Calculated properties

PBEsol+D3(BJ) predicts that CaMg2S3 in P-3m1 has a me* of 0.45 mₑ.
PBEsol gives Rb₅NaH₆ in P6̄2m a me* of 0.47 mₑ.
AM05 predicts that TaP in Pnma has a mean atomic volume of 16 A^3/atom.
When TeO2 (P41212) is measured, the highest zone-centre phonon is 786 cm⁻¹ (at 85 K, by Raman scattering, on a single crystal). r2SCAN gives TeO₂ in Fdd2 (remark: without LO-TO splitting) a top zone-centre optical mode of 762 1/cm.
SCAN+rVV10 predicts that Zr₂PtNiGe₂ in R3m has a me* of 1.20 mₑ.
HSE06 predicts that Ti₄SiC₂As in P6̄m2 has a density of states within about 0.2 eV of the Fermi energy of 0.285 states/eV per atom.
In experiments on Bi2Te3 (R-3m), the volume is 33.87 Å³/atom (diffraction). r²SCAN+D3(BJ) gives Bi2Te3 in Pnma a mean atomic volume of 35 A^3/atom.
SevenNet-l3i5 (machine-learned potential) gives ScCo2Pb in Fm-3m a mean atomic volume of 16 A^3/atom.